DFT-PBE run on hexagonal GaP, under uniaxial strain of +2.4% in the [11-20] direction finished: unit-cell parameter a = 3.885 angstrom, length of lattice vector c = 6.375 angstrom, density = 3.953 g/cm³, mean nearest-neighbour (NN) spacing = 2.382 angstrom, shortest P–X distance (X in the first shell) = 2.382 angstrom, first-shell P bond distance (max.) = 2.403 angstrom [lab value: GaP (P63mc): a = 3.842, c = 6.335 Å (nanostructure, synchrotron X-ray diffraction); unstrained GaP (zincblende, F-43m): density = 4.13 g/cm³ (300 K)]